Calculated properties

We ran rSCAN on a (0 1 0)-oriented Pb3HgSeTe3 surface (Amm2) (18.2 Å thick layer) and found that its ionization potential is 4.79 eV. When P substituting for Se (P_Se) in MoSSe (P-6m2) (1/8 substitution) is calculated with DFT-r2SCAN (remark: doubtful), the total magnetization of the cell is 0.124 μB and the max. atomic spin moment ms is 0.020 μB. We ran DFT-PBE on the (110) surface of α-Sn (Fd-3m) (7.0 Å film, hydrogen-capped) and found that its ionization potential is 4.70 eV. When a neutral Al monovacancy (V_Al) in alpha-sodium aluminate (+1.2% biaxial strain in the (0001) plane of the ordered structure, 28-atom supercell) is calculated with RPBE, the total magnetization of the cell is 3.001 μB and the max. atomic spin moment ms is 0.341 μB. When a (111) slab of lanthanum dihydride (LaH2) (about 10 Å thick, with iodine in place of the outermost hydrogen) is calculated with DFT-PBE, the mean density of states in a window of roughly ±0.2 eV centred on EF is 0.278 states/eV per atom. We ran DFT-PBEsol on Ti2SiGe (P21/m) and found that its mean density of states in a window of roughly ±0.4 eV centred on EF is 0.451 states/eV per atom. When a (1 0 0)-oriented surface of Pb2SnSe3 (lead tin selenide) (Immm) (8.5 Å thick layer) is calculated with DFT-PBEsol, the ionization potential is 4.53 eV. When a (11-20)-oriented surface of Na2MnN2 (sodium manganese nitride) (P-3m1) (5.9 Å thick layer) is calculated with DFT-PBEsol (remark: doubtful), the total magnetic moment per atom is 0.14 μ_B/atom. When a 2D sheet of 2H-tungsten ditelluride (3 ML) is calculated with DFT-HSE06, the calculated min. direct gap is 1.393 eV. When a (11-20)-oriented 1H-CaAlSi surface (P-6m2) (8.4 Å thick layer) is calculated with DFT-PBEsol, the mean density of states in a window of roughly ±0.2 eV centred on EF is 0.548 states/eV per atom. When Ge substituting for Si (Ge_Si) in PbSi2C3 (Imm2) (1/10 substitution) is calculated with SevenNet-0 (machine-learned potential), the energy of substitution is 1.23 eV. When a (11-20)-oriented La2SbBi surface (R-3m) (4.6 Å thick layer) is calculated with DFT-PBEsol, the mean NN distance is 3.082 Å, the distance between the top and bottom atomic planes of the slab is 2.474 Å and the shortest interatomic distance is 3.063 Å. We ran DFT-PBE on a neutral Ge monovacancy (V_Ge) (site 3 of 7) in Ge7Si3 (Cm) (calculated in a cell of 30 atoms) and found that its average outward relaxation of the first-neighbor shell around the defect is -0.288 Å and its maximum change in position of a host atom is 0.315 Å. When HfSnGeSiO8 (Imm2) is calculated with r2SCAN+D3(BJ)-ATM, the calculated electronic band gap is 2.85 eV. When V substituting for Ge (4-fold site) in γ-Ge3N4 (Fd-3m) (1 in 12) is calculated with PET-OMat-S (machine-learned potential), the energy of substitution is -1.12 eV. In experiments on bulk ZrO2 (P21/c), the band gap is 5.5 eV. We ran DFT-HSE06 on a (1 0 0)-oriented polar orthorhombic zirconium dioxide surface (8.0 Å thick layer) (remark: doubtful: the cells may differ in a second way, such as a distortion that only some of them made, so their differences needn't come from the stated change) and found that its calculated electronic band gap is 5.22 eV.